Simulation summary

| crystal | space group | system | expt. | functional | remark | result |
|---|---|---|---|---|---|---|
| monoclinic ReWS4 (rhenium tungsten sulfide) | Pm | uniaxial strain ε = -1.5% along [100] | - | PBE+D3(BJ) | - | density of states within about 0.2 eV of the Fermi level 0.463 states/eV per atom; energy relative to the unstrained cell 1.931 meV/atom; uniaxial stress, positive in tension -2.464 GPa |
| SnHgSeTe | - | isolated sheet, biaxial in-plane strain ε = +1.5% | - | DFT-PBEsol | doubtful | ionization energy 4.89 eV |
| triclinic ordered Sn0.25Ge0.25Si0.5O2 | P1 | biaxial ε∥ = +2.4%, (001) plane | - | DFT-PBEsol | - | volume 16.1 Å³/atom |
| Sc2GaAlS6 | Cm | - | - | mBJ | - | hole mass (harmonic mean over directions) 1.306 m_e |
| 1T-GeS2 | - | - | - | PET-OMAD-S (machine-learned potential) | doubtful: it includes the strain energy of another functional's geometry | energy relative to the P42/nmc structure 14.12 meV/atom |
| ZnSb4 | P21/c | - | - | SCAN | doubtful | density of states within about 0.2 eV of the Fermi level 0.113 states/eV per atom |
| TaSbO5 | I4mm | - | - | PET-MAD-S 1.6+D3(BJ) (machine-learned potential) | without LO-TO splitting | highest zone-center phonon frequency 1006 cm-1 |
| GeSi2 | Imm2 | -0.8% biaxial strain in the (001) plane | - | DFT (LDA) | - | volume 20.0 Å³/atom |
| orthorhombic TiVSi4 (titanium vanadium silicide) | F222 | biaxial ε∥ = -2.4%, (100) plane | - | revPBE | - | density of states within about 0.2 eV of the Fermi level 0.296 states/eV per atom |
| orthorhombic intermetallic NiAuSn8 | C222 | - | - | DFT (LDA) | - | density of states within about 0.2 eV of the Fermi level 0.396 states/eV per atom |
| monoclinic Ga2AlSb3 (gallium aluminum antimonide) | Pm | uniaxial strain ε = +2% along [001] | - | DFT (r2SCAN) | - | longest distance from Sb to its first shell of neighbours 2.703 Å; mean transverse strain -0.356 % |
| cubic LiBaLaTeO6 | F-43m | pressure: 4 GPa | - | DFT (r2SCAN) | doubtful | hole mass (harmonic mean over directions) 1.276 m_e |
| trigonal ordered AlSe0.5S0.5 | P-3m1 | - | - | CHGNet 0.3.0+D3(BJ) (machine-learned potential) | - | bulk modulus 54 GPa |
| rhombohedral SnZnTe2 (tin zinc telluride) | R-3m | - | - | SevenNet-l3i5 (machine-learned potential) | without LO-TO splitting | highest zone-center phonon frequency 111 cm-1 |
| TiMoAlC | P-3m1 | at 6 GPa | - | PET-OMat-S (machine-learned potential) | without LO-TO splitting | highest zone-center phonon frequency 678 cm-1 |
| L12 Pt3In | - | - | density 18.33 g/cm³ (yixunite, given as specific gravity), a = 3.99 Å (Cu3Au type) | DFT-PBE | - | density 17.52 g/cm³; mean distance to the nearest neighbour 2.863 Å; lattice constant a 4.049 Å; mean distance from the In site to its 12 nearest neighbours 2.863 Å |
| 2H-WSe2 | P6_3/mmc | +1.5% [1-100]/[0001] shear strain | - | DFT (LDA) | doubtful | mean electron effective mass 0.44 m_e |
| tetragonal ordered SrZr0.5Ti0.5O3 | I4/m | - | - | MACE-MPA-0 (machine-learned potential) | - | formation energy -3.33 eV/atom |
| NbWTi2O8 | Immm | +3% uniaxial strain along [100] | - | CHGNet 0.3.0 (machine-learned potential) | - | energy relative to the unstrained cell 4.887 meV/atom; uniaxial stress, positive in tension 4.398 GPa |
| monoclinic PbGe2SiO8 | P2 | - | - | DFT-PBEsol | - | formation energy -1.64 eV/atom |
| α-Si3N4 | P31c | uniaxial strain ε = -1.5% along [11-20] | - | DFT-PBEsol | - | mean transverse strain 0.383 % |
| orthorhombic Na6CrO5 (sodium chromium oxide) | Cmcm | - | - | PBE+U | - | volume 12.8 Å³/atom |
| orthorhombic Mg2ScTaO6 (magnesium scandium tantalum oxide) | Pmm2 | - | - | DFT-PBE | - | density 4.361 g/cm³; mean distance to the nearest neighbour 1.927 Å; lattice constant a 3.735 Å; lattice constant b 7.728 Å; lattice constant c 4.888 Å; mean distance from the Mg site to its 6 nearest neighbours 2.322 Å |
| trigonal IrOTe | P3m1 | - | - | MACE-MPA-0 (machine-learned potential) | - | volume 18.3 Å³/atom |
| tetragonal ordered Sr0.5Ba0.5ZrO3 | P4/mmm | uniaxial strain ε = +0.75% along [100] | - | DFT-PBEsol | - | volume 14.4 Å³/atom |
| tetragonal LiNaO (lithium sodium oxide) | P4/nmm | - | - | MACE-MPA-0 (machine-learned potential) | - | volume 10.5 Å³/atom |
| tetragonal ordered CdSe0.5Te0.5 | P-4m2 | - | - | DFT (r2SCAN) | - | calculated band gap 0.92 eV |
| ZrTiSe4 | P-4m2 | at 3 GPa | ZrTiSe4 (P2/m) at ambient pressure: volume 23.13 Å³/atom (diffraction) | DFT-PBEsol | - | volume 21.2 Å³/atom |
| tetragonal intermetallic MnFeCo3Ni3 | P4mm | - | - | DFT-PBE | - | density of states within about 0.2 eV of the Fermi level 1.173 states/eV per atom; spin polarisation near the Fermi level -3.48 %; largest spin moment on one atom 2.682 μB |
| cubic Mn3NiN (manganese nickel nitride) | Pm-3m | uniaxial ε_[001] = +1.5%, ε⊥ = 0 | - | DFT-PBE | - | net magnetic moment 1.53 μB/atom |
| cubic CaOsS3 (calcium osmium sulfide) | Pm-3m | - | - | BLYP | - | volume 22.2 Å³/atom |
| trigonal ScAl4GaN6 (scandium aluminum gallium nitride) | P3m1 | - | - | DFT-PBE | - | calculated band gap 2.76 eV |